1. ISbSe in Pnma: HSE06 calculated band gap 2.0 eV; vs expt.: band gap = 1.66 eV
2. Ba2YTiO5(OH) in Cm: DD-r²SCANH with spin-orbit coupling calculated band gap 5.4 eV
3. Ba2MgMoO6 in Fm-3m: r²SCAN+rVV10 calculated band gap 2.5 eV; vs expt.: band gap = 2.7 eV (powder, diffuse reflectance)
4. F5Ta in C2/m: HSE06 calculated band gap 8.0 eV
5. Br3CsGe in P4mm: r²SCAN+rVV10 calculated band gap 0.7 eV
6. FNa3Se in Pm-3m: HSE06+D3 calculated band gap 3.6 eV
7. Sc2Ni2In in P4/mbm: r2SCAN calculated band gap 0.0 eV
8. Cu2ZrSI4 in I4/m: r²SCAN+rVV10 calculated band gap 0.7 eV
9. CdO6SbTa in P312: HSE06 calculated band gap 4.1 eV
10. AcOSb in P4/nmm: r²SCAN+rVV10 calculated band gap 0.0 eV
11. Cl2KO4Sb3 in Amm2: HSE06 calculated band gap 3.0 eV
12. CsHgSb in P6_3/mmc: optB86b-vdW calculated band gap 0.0 eV
13. NaAlSeS in Cc: DD-r²SCANH with spin-orbit coupling calculated band gap 5.1 eV
14. Co2P6Ti in P2_1/c: PBEsol calculated band gap 0.0 eV
15. NbVO2Br4 in C2: HSE06 calculated band gap 1.6 eV
16. Li3Be2I7 in C2/m: r²SCAN+rVV10 calculated band gap 4.2 eV
17. Br2ClKMg in Cmcm: HSE06 calculated band gap 5.5 eV
18. SSe2Sn3 in P2_1/m: vdW-DF-cx calculated band gap 0.1 eV
19. ordered Na0.5Li0.5TaO2 in R3m: HSE06 calculated band gap 2.5 eV
20. Ga(NH3)H3 in P-3: HSE06+D3 calculated band gap 6.4 eV
21. chalcopyrite As2SiZn: GW (G0W0@r²SCAN) calculated band gap 1.9 eV; vs expt.: band gap = 1.7 eV (chalcopyrite, 300 K, direct)
22. Cs2F6Sn in P-3m1: HSE06 calculated band gap 8.1 eV
23. KMoNbO6 in R3m: HSE06 calculated band gap 3.2 eV
24. ordered MgGa1.5Al0.5N2 in P3m1: HSE06 calculated band gap 2.5 eV
25. BaRbSb in P6_3/mmc: HSE06 calculated band gap 0.9 eV
26. BaHSb in Imm2: r²SCAN+rVV10 calculated band gap 0.0 eV
27. BaGaGeH in P3m1: r²SCAN+rVV10 calculated band gap 0.6 eV
28. Cl6K3Rh in P2_1/c: HSE06 calculated band gap 3.6 eV
29. Fr2NaAlI6 in Fm-3m: r²SCAN+rVV10 calculated band gap 1.6 eV
30. BaNaP in P-62m: HSE06 calculated band gap 1.6 eV
31. AcBiOS2 in C2/m: HSE06 calculated band gap 1.5 eV
32. Ge2N4NaY in I-4: LDA calculated band gap 3.0 eV